First-principles data

HSE06 hybrid DFT predicts that MgGa₂Se₄ (space group #111) has an atomic volume of 25.6 Å3/atom. r2SCAN meta-GGA predicts that α-Li₂O (biaxial ε_∥ = +0.8%, (110) plane) has an atomic volume of 8.1 Å3/atom. In the lab, unstrained Li2O (Fm-3m) shows a volume of 8.19 Å³/atom (diffraction). DFT (PBEsol) gives Hf₃Mg₂ (space group #166) an atomic volume of 20.9 Å3/atom. DFT (PBEsol) gives MgCoSb (space group F-43m) an atomic volume of 17.8 Å3/atom. DFT (PBEsol) gives GeO₂ (space group #205) an atomic volume of 8.7 Å3/atom. Experimentally, GeO2 (P42/mnm) has a volume of 9.26 Å³/atom (diffraction). BEEF-vdW gives Bi₃SbO₂S₄ (space group #8) an atomic volume of 23.6 Å3/atom. rSCAN predicts that L12 Pd₃Sn (biaxial ε_∥ = +2%, (110) plane) has an atomic volume of 16.3 Å3/atom. As measured, unstrained Pd3Sn (Pm-3m) has a volume of 15.61 Å³/atom (diffraction). rVV10 predicts that Sr₂TeI₂ (space group #164) (biaxial ε_∥ = -1%, (0001) plane) has an atomic volume of 41.7 Å3/atom.